Relaxed structures from a DFT study of interstitial Pd in Sb2Se3 (Pnma)

They can include metastable forms and reference structures, such as a clean host or a free molecule. Learned potentials proposed many of the starting structures, and made any amorphous part.

A periodic cell (PdSb24Se36, charge -1, atomic moments summing to 0.6 μB), relaxed in r2SCAN+rVV10:
61
Lattice="0 0 -11.609 0 -11.9659 0 -12.0115 0 0" pbc="T T T"
Sb -4.267 -4.914 -11.253
Sb -4.265 -1.06 -11.269
Sb -4.187 -8.968 -11.177
Se -10.408 -9.011 -11.113
Se -10.367 -4.961 -11.069
Se -10.348 -1.153 -11.097
Se -6.617 -8.975 -10.148
Se -6.619 -4.999 -10.129
Se -6.623 -0.991 -10.124
Sb -11.897 -10.822 -9.885
Sb -11.878 -7.178 -9.875
Sb -11.627 -3.03 -9.834
Se -3.467 -10.955 -9.363
Se -3.45 -6.99 -9.359
Se -3.459 -2.989 -9.4
Pd -1.663 -9 -9.138
Se -9.637 -10.89 -8.089
Se -9.63 -7.066 -8.091
Se -9.525 -3 -8.063
Sb -5.665 -10.924 -7.782
Sb -5.645 -6.961 -7.776
Sb -5.639 -2.959 -7.831
Se -0.726 -5.017 -7.255
Se -0.73 -0.934 -7.255
Se -0.674 -8.943 -6.88
Se -4.46 -4.951 -6.453
Se -4.461 -0.958 -6.468
Se -4.458 -8.943 -6.418
Sb -10.139 -8.992 -6.271
Sb -10.317 -5.022 -6.339
Sb -10.322 -0.985 -6.336
Sb -1.757 -2.957 -5.367
Sb -1.787 -10.979 -5.263
Sb -1.789 -6.882 -5.256
Se -7.513 -11.021 -5.185
Se -7.52 -7.003 -5.187
Se -7.539 -3.02 -5.214
Se -11.368 -2.979 -4.363
Se -11.408 -10.999 -4.207
Se -11.412 -6.915 -4.191
Sb -6.338 -9.007 -3.833
Sb -6.357 -4.995 -3.845
Sb -6.33 -1.051 -3.85
Se -2.561 -8.95 -3.459
Se -2.507 -4.88 -3.46
Se -2.501 -1.042 -3.465
Se -8.508 -8.986 -2.268
Se -8.522 -4.982 -2.267
Se -8.496 -1.014 -2.277
Sb -0.29 -8.948 -2.111
Sb -0.252 -4.914 -2.006
Sb -0.254 -1.027 -2.008
Se -5.328 -10.978 -1.538
Se -5.338 -6.975 -1.543
Se -5.343 -2.979 -1.484
Se -1.464 -10.965 -0.677
Se -1.472 -6.92 -0.678
Se -1.501 -2.96 -0.561
Sb -7.7 -10.986 -0.455
Sb -7.7 -7.002 -0.449
Sb -7.857 -3.004 -0.426

A periodic cell (PdSb24Se36, charge -2), relaxed in r2SCAN+rVV10 with forces of up to 0.11 eV/Å left:
61
Lattice="0 0 -11.609 0 -11.9659 0 -12.0115 0 0" pbc="T T T"
Se -10.362 -8.681 -11.313
Se -10.377 -1.352 -11.309
Sb -4.262 -9.01 -11.154
Sb -4.272 -1.014 -11.221
Sb -4.237 -4.97 -11.087
Se -10.514 -5.046 -10.98
Pd -10.151 -11.001 -10.476
Se -6.664 -8.973 -10.086
Se -6.639 -1.022 -10.108
Sb -0.619 -10.348 -9.974
Se -6.622 -4.995 -10.032
Sb -0.147 -7.327 -9.932
Sb -11.645 -3.047 -9.787
Se -3.539 -10.986 -9.351
Se -3.463 -6.991 -9.303
Se -3.426 -2.982 -9.33
Se -9.571 -7.044 -8.093
Se -9.468 -2.985 -8.109
Se -9.384 -10.985 -8.023
Sb -5.604 -2.965 -7.761
Sb -5.648 -6.939 -7.71
Sb -5.746 -10.93 -7.58
Se -0.62 -4.934 -7.227
Se -0.617 -0.967 -7.198
Se -0.593 -9.012 -7.122
Se -4.418 -8.947 -6.397
Sb -10.196 -5.086 -6.378
Se -4.431 -4.946 -6.39
Se -4.413 -0.952 -6.4
Sb -10.124 -9.009 -6.324
Sb -10.184 -0.992 -6.334
Sb -1.677 -10.971 -5.369
Sb -1.695 -6.89 -5.33
Sb -1.662 -2.944 -5.324
Se -7.405 -11.021 -5.099
Se -7.45 -7.052 -5.123
Se -7.467 -3.012 -5.134
Se -11.323 -6.942 -4.271
Se -11.341 -10.983 -4.21
Se -11.348 -2.965 -4.154
Sb -6.234 -9 -3.698
Sb -6.34 -5.023 -3.742
Sb -6.227 -1.082 -3.731
Se -2.497 -8.91 -3.576
Se -2.458 -4.982 -3.486
Se -2.495 -0.988 -3.496
Se -8.548 -5.006 -2.251
Se -8.466 -8.989 -2.222
Sb -0.251 -8.918 -2.183
Se -8.448 -0.999 -2.231
Sb -0.234 -1.043 -2.071
Sb -0.232 -4.923 -1.929
Se -5.276 -10.967 -1.457
Se -5.32 -6.981 -1.492
Se -5.331 -3.025 -1.475
Se -1.607 -10.84 -0.788
Se -1.556 -6.974 -0.67
Se -1.51 -2.984 -0.61
Sb -7.73 -7.01 -0.41
Sb -7.815 -3 -0.409
Sb -7.788 -10.993 -0.327

A periodic cell (PdSb24Se36, charge +1, atomic moments summing to 0.8 μB), relaxed in r2SCAN+rVV10:
61
Lattice="0 0 -11.609 0 -11.9659 0 -12.0115 0 0" pbc="T T T"
Sb -4.283 -8.975 -11.162
Sb -4.272 -0.985 -11.152
Sb -4.287 -4.975 -11.143
Se -10.559 -5.022 -11.025
Se -10.49 -8.987 -10.947
Se -10.506 -1.054 -10.946
Se -6.672 -8.986 -10.109
Se -6.651 -4.993 -10.08
Se -6.661 -0.998 -10.099
Sb -11.748 -7.021 -9.656
Sb -11.725 -11.003 -9.635
Sb -11.774 -3.008 -9.648
Se -3.455 -6.986 -9.362
Se -3.453 -2.987 -9.352
Se -3.472 -10.97 -9.35
Se -9.497 -10.988 -8.132
Se -9.509 -6.987 -8.113
Se -9.525 -3.021 -8.126
Sb -5.627 -10.951 -7.765
Sb -5.618 -6.968 -7.775
Sb -5.627 -2.967 -7.776
Se -0.621 -8.971 -7.292
Se -0.671 -4.989 -7.252
Se -0.628 -1.011 -7.322
Se -4.447 -8.965 -6.408
Sb -10.241 -5.009 -6.435
Se -4.442 -4.96 -6.43
Se -4.457 -0.963 -6.402
Sb -10.217 -9.06 -6.295
Sb -10.238 -0.968 -6.312
Sb -1.73 -10.954 -5.385
Sb -1.76 -6.995 -5.336
Sb -1.787 -2.967 -5.308
Se -7.55 -11.009 -5.179
Se -7.508 -7.021 -5.202
Se -7.518 -3.042 -5.2
Se -11.325 -10.977 -4.374
Se -11.377 -7.255 -4.258
Se -11.392 -2.726 -4.257
Sb -6.305 -5.023 -3.871
Sb -6.368 -9.012 -3.819
Pd -10.582 -4.99 -3.754
Sb -6.375 -1.039 -3.822
Se -2.498 -9.014 -3.547
Se -2.49 -4.984 -3.54
Se -2.509 -0.947 -3.539
Se -8.556 -8.985 -2.254
Se -8.482 -5.002 -2.263
Se -8.564 -1.018 -2.253
Sb -0.334 -0.93 -1.962
Sb -0.339 -9.012 -1.945
Sb -0.387 -4.976 -1.837
Se -5.376 -10.982 -1.49
Se -5.373 -6.99 -1.486
Se -5.374 -2.997 -1.494
Se -1.591 -10.944 -0.573
Se -1.573 -7.021 -0.623
Se -1.558 -2.903 -0.619
Sb -7.757 -10.993 -0.449
Sb -7.751 -7.04 -0.432
Sb -7.745 -2.977 -0.436

A periodic cell (PdSb24Se36, charge +1, atomic moments summing to 0.8 μB), relaxed in r2SCAN+rVV10 with forces of up to 0.12 eV/Å left:
61
Lattice="0 0 -11.609 0 -11.9659 0 -12.0115 0 0" pbc="T T T"
Sb -4.322 -9.13 -11.314
Sb -4.357 -1.308 -11.299
Sb -4.289 -5.173 -11.227
Se -10.484 -8.83 -10.99
Se -10.427 -4.811 -11.008
Se -10.498 -0.905 -11.005
Se -6.677 -9.158 -10.2
Se -6.68 -5.202 -10.179
Se -6.703 -1.19 -10.173
Sb -11.727 -2.884 -9.712
Sb -11.688 -10.817 -9.624
Sb -11.653 -6.841 -9.603
Se -3.512 -11.147 -9.487
Se -3.45 -7.173 -9.473
Se -3.533 -3.181 -9.437
Se -9.49 -10.818 -8.121
Se -9.465 -6.76 -8.071
Se -9.601 -2.785 -8.037
Sb -5.674 -11.173 -7.897
Sb -5.602 -7.135 -7.912
Sb -5.718 -3.165 -7.827
Se -0.582 -8.705 -7.494
Se -0.789 -0.794 -7.396
Se -0.726 -4.809 -7.261
Pd -2.424 -10.679 -7.2
Se -4.429 -9.177 -6.524
Se -4.481 -5.14 -6.508
Se -4.512 -1.191 -6.513
Sb -10.256 -8.729 -6.349
Sb -10.388 -0.743 -6.32
Sb -10.318 -4.735 -6.211
Sb -1.734 -6.752 -5.406
Sb -1.783 -2.805 -5.382
Se -7.569 -11.186 -5.256
Se -7.512 -7.223 -5.276
Se -7.58 -3.23 -5.272
Sb -1.857 -10.791 -4.76
Se -11.401 -2.797 -4.36
Se -11.372 -6.849 -4.348
Se -11.375 -10.779 -4.205
Sb -6.392 -5.218 -3.942
Sb -6.419 -1.205 -3.908
Sb -6.422 -9.215 -3.819
Se -2.491 -4.837 -3.587
Se -2.572 -8.704 -3.355
Se -2.569 -0.949 -3.361
Se -8.592 -9.154 -2.312
Se -8.557 -5.178 -2.337
Se -8.581 -1.205 -2.322
Sb -0.283 -4.817 -2.013
Sb -0.263 -8.76 -1.894
Sb -0.246 -0.829 -1.857
Se -5.419 -11.178 -1.608
Se -5.407 -7.169 -1.578
Se -5.381 -3.184 -1.569
Se -1.486 -10.774 -0.604
Se -1.495 -6.739 -0.621
Se -1.514 -2.855 -0.628
Sb -7.778 -11.197 -0.506
Sb -7.779 -7.187 -0.484
Sb -7.807 -3.243 -0.535

A periodic cell (PdSb24Se36), relaxed in r2SCAN+rVV10:
61
Lattice="0 0 -11.609 0 -11.9659 0 -12.0115 0 0" pbc="T T T"
Sb -4.302 -8.969 -11.158
Sb -4.268 -4.984 -11.163
Sb -4.276 -0.982 -11.166
Se -10.528 -9.011 -10.967
Se -10.524 -5.021 -10.997
Se -10.519 -1.015 -10.995
Se -6.671 -8.975 -10.092
Se -6.674 -4.981 -10.101
Se -6.672 -1.006 -10.117
Sb -11.729 -3.013 -9.661
Sb -11.705 -11.012 -9.606
Sb -11.718 -6.979 -9.605
Se -3.479 -10.969 -9.359
Se -3.488 -6.976 -9.356
Se -3.474 -2.986 -9.352
Se -9.489 -11.007 -8.111
Se -9.487 -6.956 -8.126
Se -9.516 -3 -8.139
Sb -5.654 -10.95 -7.795
Sb -5.665 -6.935 -7.793
Sb -5.642 -2.967 -7.793
Se -0.628 -4.989 -7.335
Se -0.633 -0.992 -7.325
Se -0.587 -8.98 -7.231
Se -4.472 -8.939 -6.459
Se -4.48 -4.943 -6.424
Se -4.481 -0.978 -6.425
Sb -10.145 -8.969 -6.332
Sb -10.246 -4.946 -6.31
Sb -10.248 -1.051 -6.307
Sb -1.751 -2.981 -5.384
Sb -1.786 -10.944 -5.347
Sb -1.764 -6.979 -5.341
Se -7.512 -11 -5.196
Se -7.519 -7.027 -5.188
Se -7.56 -3.03 -5.178
Se -11.361 -3.001 -4.372
Se -11.415 -11.219 -4.291
Se -11.38 -6.774 -4.309
Sb -6.286 -9.009 -3.885
Sb -6.377 -5.012 -3.814
Sb -6.37 -1.039 -3.822
Pd -10.573 -9.027 -3.605
Se -2.497 -8.959 -3.555
Se -2.525 -4.954 -3.573
Se -2.538 -1.022 -3.572
Se -8.461 -8.981 -2.254
Se -8.568 -5.002 -2.256
Se -8.561 -1.001 -2.261
Sb -0.374 -4.926 -1.954
Sb -0.37 -0.996 -1.98
Sb -0.391 -8.937 -1.76
Se -5.382 -10.978 -1.484
Se -5.384 -6.976 -1.482
Se -5.382 -2.996 -1.505
Se -1.61 -11.03 -0.617
Se -1.634 -6.815 -0.567
Se -1.608 -2.961 -0.612
Sb -7.773 -11.018 -0.442
Sb -7.762 -6.953 -0.423
Sb -7.759 -3.009 -0.445

A periodic cell (PdSb24Se36), relaxed in r2SCAN+rVV10:
61
Lattice="0 0 -11.609 0 -11.9659 0 -12.0115 0 0" pbc="T T T"
Sb -4.264 -8.983 -11.199
Sb -4.22 -4.989 -11.228
Sb -4.301 -1.007 -11.168
Se -10.424 -9.039 -11.056
Se -10.077 -5.195 -10.914
Se -10.637 -0.982 -10.922
Se -6.594 -5.012 -10.185
Se -6.633 -8.986 -10.126
Se -6.703 -1 -10.093
Sb -11.543 -6.974 -9.758
Sb -11.722 -10.882 -9.672
Se -3.452 -10.97 -9.378
Se -3.419 -6.981 -9.419
Se -3.468 -2.987 -9.399
Sb -11.858 -2.81 -9.304
Se -9.544 -10.943 -8.1
Se -9.462 -7.001 -8.061
Se -9.542 -2.988 -8.092
Sb -5.635 -10.942 -7.846
Sb -5.595 -6.956 -7.841
Sb -5.629 -2.966 -7.809
Se -0.634 -8.888 -7.3
Se -0.633 -4.966 -7.313
Se -0.651 -0.908 -7.317
Se -4.459 -8.948 -6.46
Se -4.432 -4.959 -6.462
Se -4.484 -0.978 -6.456
Sb -10.245 -8.981 -6.298
Sb -10.244 -4.961 -6.287
Sb -10.268 -0.927 -6.225
Sb -1.777 -10.853 -5.398
Sb -1.743 -6.957 -5.415
Sb -1.749 -2.919 -5.36
Se -7.56 -11.019 -5.226
Se -7.513 -7.02 -5.221
Se -7.55 -3.044 -5.225
Se -11.375 -10.954 -4.407
Se -11.36 -2.962 -4.354
Se -11.36 -7.009 -4.34
Sb -6.345 -5.034 -3.869
Sb -6.372 -9.026 -3.844
Sb -6.416 -1.036 -3.843
Se -2.472 -8.935 -3.58
Se -2.492 -4.923 -3.556
Se -2.52 -0.881 -3.642
Se -8.556 -8.996 -2.307
Sb -0.226 -5.182 -2.26
Se -8.517 -5.007 -2.299
Se -8.592 -1.021 -2.261
Sb -0.282 -9.008 -1.986
Sb -0.43 -0.906 -1.924
Se -5.305 -7.001 -1.588
Se -5.386 -10.982 -1.541
Se -5.391 -2.986 -1.509
Se -1.9 -2.679 -0.799
Se -1.415 -7.007 -0.711
Se -1.595 -10.843 -0.63
Sb -7.759 -10.989 -0.474
Sb -7.713 -6.984 -0.529
Sb -7.769 -3.018 -0.461
Pd -11.865 -3.782 -0.125

A periodic cell (PdSb48Se72), relaxed in r2SCAN+rVV10:
121
Lattice="0 11.9659 11.609 0 11.9659 -11.609 -12.0115 0 11.609" pbc="T T T"
Se -0.66 10.963 -7.272
Se -0.663 14.963 -7.27
Sb -1.766 8.977 -5.338
Sb -1.758 12.967 -5.331
Sb -6.382 10.957 -3.8
Se -2.537 6.987 -3.527
Se -2.54 10.97 -3.529
Se -2.54 14.958 -3.528
Se -8.587 10.911 -2.269
Sb -0.369 3.003 -1.973
Sb -0.367 6.982 -1.961
Sb -0.368 10.97 -1.962
Sb -0.366 14.954 -1.961
Sb -0.37 18.942 -1.959
Se -5.399 8.961 -1.488
Se -5.399 16.964 -1.481
Se -5.452 12.962 -1.388
Se -1.555 4.993 -0.609
Se -1.551 8.974 -0.607
Se -1.552 12.964 -0.61
Se -1.554 16.951 -0.606
Se -1.56 20.936 -0.609
Sb -7.794 8.897 -0.462
Sb -7.915 12.954 -0.512
Sb -4.277 6.983 0.456
Sb -4.254 10.977 0.48
Sb -4.263 14.962 0.488
Sb -4.278 18.955 0.457
Se -10.539 10.973 0.643
Se -6.665 6.949 1.497
Se -6.631 10.717 1.554
Se -6.641 15.198 1.567
Sb -11.775 12.966 1.946
Pd -7.494 12.944 2.186
Se -3.492 4.977 2.257
Se -3.471 8.946 2.271
Se -3.516 12.963 2.277
Se -3.472 16.983 2.272
Se -3.491 20.953 2.259
Se -9.51 8.973 3.568
Se -9.603 12.967 3.574
Se -9.509 16.952 3.57
Sb -5.646 4.98 3.851
Sb -5.641 8.927 3.853
Sb -5.642 17.017 3.856
Sb -5.646 20.968 3.851
Sb -5.626 12.968 4.026
Se -0.654 6.986 4.336
Se -0.657 10.969 4.341
Se -0.657 14.958 4.34
Se -0.653 18.942 4.334
Se -4.482 2.982 5.209
Se -4.451 6.917 5.229
Se -4.437 10.858 5.239
Se -4.437 15.08 5.24
Se -4.449 19.023 5.227
Se -4.486 22.96 5.213
Sb -10.281 6.973 5.38
Sb -10.293 10.935 5.395
Sb -10.296 14.992 5.4
Sb -10.281 18.951 5.38
Sb -1.764 4.989 6.275
Sb -1.763 8.973 6.274
Sb -1.76 12.966 6.272
Sb -1.761 16.957 6.274
Se -7.561 8.969 6.448
Se -7.56 16.938 6.444
Se -7.555 20.938 6.449
Se -7.567 0.991 6.46
Se -7.551 4.971 6.45
Se -7.552 12.954 6.465
Se -11.378 4.988 7.318
Se -11.387 8.97 7.321
Se -11.386 12.964 7.321
Se -11.385 16.958 7.321
Sb -6.377 2.979 7.811
Sb -6.376 6.971 7.801
Sb -6.379 10.942 7.821
Sb -6.377 14.958 7.819
Sb -6.374 18.929 7.797
Se -2.54 6.977 8.084
Se -2.542 10.967 8.078
Se -2.541 14.963 8.078
Se -8.582 3.046 9.338
Se -8.566 7.02 9.345
Se -8.566 18.897 9.34
Se -8.562 10.976 9.371
Se -8.562 14.942 9.368
Sb -0.372 10.956 9.637
Se -5.389 8.982 10.127
Se -5.387 12.963 10.125
Se -5.388 16.942 10.124
Se -1.57 12.966 10.976
Sb -7.795 5.044 11.152
Sb -7.775 8.989 11.18
Sb -7.77 12.956 11.18
Sb -7.774 16.922 11.175
Sb -4.283 10.978 12.059
Sb -4.285 14.959 12.06
Se -10.537 2.986 12.248
Se -10.495 6.981 12.258
Se -10.496 10.971 12.256
Se -10.496 14.951 12.253
Se -10.498 18.944 12.256
Se -6.666 7.008 13.109
Se -6.662 10.97 13.115
Se -6.664 14.953 13.115
Sb -11.691 4.995 13.62
Sb -11.676 8.979 13.616
Sb -11.68 12.963 13.619
Sb -11.676 16.947 13.612
Sb -11.693 20.934 13.621
Se -3.503 12.963 13.875
Se -9.505 8.978 15.185
Se -9.506 12.962 15.184
Se -9.506 16.947 15.184
Sb -5.665 12.975 15.452
Sb -10.283 10.968 16.993
Sb -10.282 14.955 16.992
Se -11.381 8.973 18.929
Se -11.391 12.964 18.927

A periodic cell (PdSb24Se36, charge -1, atomic moments summing to 0.6 μB), relaxed in r2SCAN+rVV10:
61
Lattice="0 0 -11.609 0 -11.9659 0 -12.0115 0 0" pbc="T T T"
Sb -4.293 -1.054 -11.259
Sb -4.288 -4.913 -11.223
Se -10.453 -9.026 -11.127
Sb -4.179 -8.97 -11.108
Se -10.408 -4.976 -11.075
Se -10.391 -1.157 -11.106
Se -6.626 -8.965 -10.103
Se -6.647 -4.988 -10.111
Se -6.649 -0.986 -10.11
Sb -11.969 -10.834 -9.945
Sb -11.959 -7.192 -9.947
Sb -11.689 -3.042 -9.877
Se -3.485 -2.98 -9.377
Se -3.51 -10.973 -9.32
Se -3.487 -6.961 -9.319
Pd -1.735 -9.014 -9.166
Se -9.655 -10.923 -8.13
Se -9.647 -7.063 -8.123
Se -9.56 -3.013 -8.087
Sb -5.668 -2.955 -7.807
Sb -5.725 -10.921 -7.745
Sb -5.699 -6.95 -7.745
Se -0.743 -5.022 -7.265
Se -0.752 -0.944 -7.266
Se -0.688 -8.956 -6.924
Se -4.503 -8.935 -6.404
Sb -10.325 -5.047 -6.371
Se -4.499 -4.938 -6.421
Sb -10.331 -1.01 -6.376
Se -4.499 -0.953 -6.441
Sb -10.145 -9.01 -6.342
Sb -1.767 -2.974 -5.397
Sb -1.804 -10.996 -5.293
Sb -1.806 -6.9 -5.284
Se -7.547 -11.015 -5.157
Se -7.55 -6.997 -5.161
Se -7.571 -3.013 -5.19
Se -11.39 -2.988 -4.368
Se -11.439 -11.001 -4.204
Se -11.437 -6.935 -4.202
Sb -6.364 -9.001 -3.803
Sb -6.384 -4.992 -3.818
Sb -6.355 -1.046 -3.829
Se -2.589 -8.957 -3.483
Se -2.529 -4.897 -3.482
Se -2.531 -1.05 -3.49
Se -8.521 -0.999 -2.252
Se -8.536 -8.98 -2.248
Sb -0.314 -8.966 -2.166
Se -8.551 -4.978 -2.243
Sb -0.286 -1.039 -2.052
Sb -0.279 -4.926 -2.039
Se -5.349 -10.966 -1.514
Se -5.361 -6.967 -1.524
Se -5.364 -2.974 -1.461
Se -1.503 -10.982 -0.707
Se -1.509 -6.928 -0.699
Se -1.534 -2.976 -0.587
Sb -7.715 -10.978 -0.434
Sb -7.718 -6.993 -0.433
Sb -7.874 -2.993 -0.406

A periodic cell (PdSb24Se36, charge -1, atomic moments summing to 0.6 μB), relaxed in r2SCAN+rVV10:
61
Lattice="0 0 -11.609 0 -11.9659 0 -12.0115 0 0" pbc="T T T"
Sb -4.195 -8.953 -11.215
Sb -4.171 -5.022 -11.09
Sb -4.231 -0.965 -11.092
Se -10.478 -5.06 -10.955
Se -10.471 -9.036 -10.938
Se -10.466 -1.057 -10.944
Se -6.648 -8.936 -10.271
Se -6.621 -4.945 -10.231
Se -6.665 -1.015 -10.194
Sb -11.815 -7.033 -9.728
Sb -11.704 -11.032 -9.633
Sb -11.693 -3.052 -9.614
Se -3.508 -10.964 -9.368
Se -3.412 -6.997 -9.426
Se -3.451 -2.986 -9.337
Pd -5.31 -8.331 -8.226
Se -9.612 -7.051 -8.07
Se -9.511 -3.035 -8.059
Se -9.526 -11.009 -8.049
Sb -5.602 -2.927 -7.617
Sb -5.714 -10.902 -7.527
Sb -6.63 -6.283 -7.393
Se -0.678 -9.005 -7.259
Se -0.659 -5.008 -7.288
Se -0.657 -1.032 -7.273
Se -4.493 -4.963 -6.43
Sb -10.265 -5.045 -6.283
Se -4.36 -1.034 -6.308
Sb -10.284 -9.045 -6.243
Sb -10.277 -1.048 -6.241
Se -4.345 -9.175 -6.117
Sb -1.741 -10.939 -5.335
Sb -1.747 -6.984 -5.321
Sb -1.766 -2.968 -5.322
Se -7.556 -10.975 -5.181
Se -7.526 -2.991 -5.202
Se -7.596 -7.034 -5.023
Se -11.33 -11.007 -4.297
Se -11.359 -6.999 -4.309
Se -11.366 -3.007 -4.296
Sb -6.3 -9.072 -3.756
Sb -6.339 -1.024 -3.808
Sb -6.338 -4.905 -3.683
Se -2.406 -8.983 -3.484
Se -2.473 -4.994 -3.5
Se -2.476 -1.01 -3.497
Se -8.555 -8.991 -2.272
Se -8.573 -4.961 -2.292
Se -8.57 -0.99 -2.306
Sb -0.185 -8.993 -1.981
Sb -0.262 -4.943 -1.989
Sb -0.28 -0.998 -1.986
Se -5.369 -11.01 -1.553
Se -5.347 -6.954 -1.588
Se -5.41 -2.986 -1.643
Se -1.43 -6.981 -0.664
Se -1.461 -10.942 -0.631
Se -1.485 -2.973 -0.62
Sb -7.757 -11.021 -0.496
Sb -7.716 -6.968 -0.477
Sb -7.734 -2.961 -0.455

A periodic cell (PdSb24Se36, charge -2), relaxed in r2SCAN+rVV10 with forces of up to 0.17 eV/Å left:
61
Lattice="0 0 -11.609 0 -11.9659 0 -12.0115 0 0" pbc="T T T"
Sb -4.227 -0.956 -11.262
Sb -4.264 -8.944 -11.2
Sb -4.128 -4.937 -11.22
Se -10.448 -5.055 -11.022
Se -10.418 -9.095 -10.887
Se -10.41 -1.041 -10.895
Se -6.628 -4.992 -10.152
Se -6.696 -0.996 -10.161
Se -6.684 -8.943 -10.123
Sb -11.749 -6.983 -9.661
Sb -11.711 -3.116 -9.604
Sb -11.765 -11.036 -9.432
Se -3.553 -10.962 -9.378
Se -3.435 -6.958 -9.354
Se -3.517 -2.962 -9.391
Se -9.482 -11.028 -8.068
Se -9.517 -7.01 -8.122
Se -9.49 -3.047 -8.125
Sb -5.778 -10.907 -7.867
Sb -5.649 -6.922 -7.887
Sb -5.753 -3.012 -7.927
Se -0.631 -9.008 -7.433
Se -0.643 -5.045 -7.397
Se -0.655 -1.089 -7.381
Se -4.535 -8.959 -6.492
Se -4.521 -4.919 -6.485
Se -4.579 -0.97 -6.525
Sb -10.277 -8.981 -6.332
Sb -10.301 -1.086 -6.269
Sb -10.324 -5.037 -6.249
Sb -1.865 -10.985 -5.27
Sb -1.774 -2.996 -5.309
Se -7.558 -11.013 -5.231
Sb -1.771 -7.08 -5.239
Se -7.55 -7.029 -5.221
Se -7.573 -3.018 -5.213
Se -11.384 -11.024 -4.511
Se -11.33 -7.029 -4.426
Se -11.372 -3.028 -4.374
Sb -6.215 -1.034 -4.065
Sb -6.318 -9.003 -3.913
Sb -6.374 -5.027 -3.863
Se -2.595 -1.023 -3.599
Se -2.387 -9.058 -3.492
Se -2.501 -5.058 -3.535
Se -8.52 -8.986 -2.314
Se -8.549 -4.979 -2.297
Se -8.418 -0.98 -2.286
Sb -0.342 -5.045 -1.818
Sb -11.376 -0.45 -1.746
Sb -11.802 -9.393 -1.601
Se -5.354 -6.975 -1.595
Se -5.317 -10.928 -1.502
Se -5.33 -2.997 -1.535
Pd -1.868 -0.892 -1.159
Se -1.477 -6.999 -0.572
Sb -7.733 -10.975 -0.488
Sb -7.731 -6.961 -0.518
Se -1.618 -3.266 -0.401
Sb -7.701 -2.994 -0.433
Se -1.635 -10.61 -0.215

A periodic cell (PdSb24Se36, charge +1, atomic moments summing to 0.8 μB), relaxed in r2SCAN+rVV10:
61
Lattice="0 0 -11.609 0 -11.9659 0 -12.0115 0 0" pbc="T T T"
Sb -4.3 -8.973 -11.155
Sb -4.286 -4.98 -11.161
Sb -4.293 -1 -11.161
Se -10.577 -8.991 -11.024
Se -10.515 -5.032 -10.95
Se -10.501 -0.998 -10.95
Se -6.662 -8.98 -10.083
Se -6.672 -4.985 -10.106
Se -6.68 -1.016 -10.112
Sb -11.74 -11.004 -9.623
Sb -11.77 -6.972 -9.622
Sb -11.737 -3.007 -9.645
Se -3.46 -10.979 -9.367
Se -3.465 -6.977 -9.364
Se -3.481 -2.993 -9.356
Se -9.504 -10.951 -8.107
Se -9.525 -6.998 -8.121
Se -9.507 -2.998 -8.136
Sb -5.626 -10.959 -7.787
Sb -5.631 -6.953 -7.783
Sb -5.633 -2.974 -7.766
Se -0.63 -4.988 -7.322
Se -0.621 -0.979 -7.31
Se -0.668 -8.968 -7.242
Sb -10.242 -8.971 -6.398
Se -4.449 -8.951 -6.442
Se -4.463 -4.952 -6.404
Se -4.457 -0.988 -6.412
Sb -10.239 -4.934 -6.311
Sb -10.222 -1.062 -6.309
Sb -1.741 -2.966 -5.38
Sb -1.777 -10.957 -5.319
Sb -1.788 -6.95 -5.319
Se -7.517 -11.006 -5.21
Se -7.526 -7.034 -5.206
Se -7.557 -3.034 -5.182
Se -11.332 -2.986 -4.378
Se -11.385 -11.227 -4.266
Se -11.389 -6.721 -4.277
Sb -6.307 -9.013 -3.887
Sb -6.384 -5.027 -3.821
Sb -6.379 -1.036 -3.824
Pd -10.595 -8.976 -3.695
Se -2.493 -8.96 -3.541
Se -2.514 -4.924 -3.549
Se -2.512 -1.027 -3.545
Se -8.473 -8.99 -2.26
Se -8.577 -5.011 -2.26
Se -8.566 -1.003 -2.261
Sb -0.339 -4.909 -1.967
Sb -0.344 -1.016 -1.959
Sb -0.391 -8.952 -1.798
Se -5.382 -10.982 -1.492
Se -5.383 -6.986 -1.491
Se -5.391 -3.004 -1.503
Se -1.586 -11 -0.626
Se -1.577 -6.874 -0.621
Se -1.589 -2.958 -0.584
Sb -7.771 -3.016 -0.461
Sb -7.76 -11.024 -0.439
Sb -7.754 -6.962 -0.431
